Simulation summary

| Crystal | Symmetry | System | Method | Remark | Result | experimental value |
|---|---|---|---|---|---|---|
| NbW<sub>3</sub>S<sub>7</sub>Se | Pm | -1% biaxial strain in the (001) plane | PBE+D3(BJ) | doubtful: the average over energy may be far from the value at the Fermi level itself, and can even change the other way | density of states within about 0.4 eV of the Fermi level 0.238 states/eV per atom | - |
| ordered BaZr<sub>0.5</sub>Ti<sub>0.5</sub>O<sub>3</sub> | Amm2 | - | SevenNet-l3i5 (machine-learned potential) | - | volume 14.6 Å³ per atom | - |
| β-tin Si | I4<sub>1</sub>/amd | +3% uniaxial strain along [110] | GFN1-xTB (tight binding) | without LO-TO splitting | top optical phonon 275 cm⁻¹ | unstrained Si (diamond cubic, Fd-3m): highest zone-centre phonon 520.4 cm⁻¹ (Raman spectroscopy) |
| Cs3TaNb2O9 | Cmmm | - | DFT (PBE) | - | theoretical band gap 1.51 eV | - |
| Nb<sub>4</sub>CO<sub>3</sub> | Pmmm | - | SevenNet-0 (machine-learned potential) | - | lowest optical phonon at the zone centre (negative if imaginary) -230.6 cm⁻¹ | - |
| Sr<sub>3</sub>AgVO<sub>6</sub> | R-3c | - | DFT (r2SCAN) | - | net moment 0.00 μB per atom | - |
| ordered Ca<sub>0.5</sub>Ba<sub>0.5</sub>Hf<sub>0.5</sub>Zr<sub>0.5</sub>O<sub>3</sub> | Pm | +3% uniaxial strain along [100] | SevenNet-0+D3(BJ) (machine-learned potential) | - | energy relative to the unstrained cell 6.156 meV/atom; uniaxial stress, positive in tension 4.471 GPa | - |
| Pb<sub>3</sub>SeTe<sub>2</sub> | P-3m1 | at 3 GPa | HSE06@PBE | - | theoretical smallest direct gap 0.835 eV | - |
| Ti3GeO8 | P3m1 | +2% biaxial strain in the (11-20) plane, other dimensions held | DFT (PBEsol) | - | mean distance to the nearest neighbour 1.806 Å; shortest distance from O to its first shell of neighbours 1.778 Å; longest distance from O to its first shell of neighbours 1.839 Å | - |
| Nb9Fe4Ge | I4/mcm | - | DFT (PBE) | - | volume 16.0 Å³ per atom | - |
| ZrCu<sub>2</sub>Cd | Fm-3m | - | MACE-MPA-0 (machine-learned potential) | - | shear modulus (Hill average) 50.45 GPa; Young's modulus (Hill average) 131.7 GPa; elastic constant C11 150.3 GPa; elastic constant C12 94.12 GPa; elastic constant C44 74.65 GPa; Poisson's ratio (Hill average) 0.305 | - |
| 1T-NbTe2 | P-3m1 | +1.5% biaxial strain in the (0001) plane | PBE+D3(BJ) | - | volume 25.6 Å³ per atom | unstrained NbTe2 (C2/m): volume 26.20 Å³/atom (diffraction) |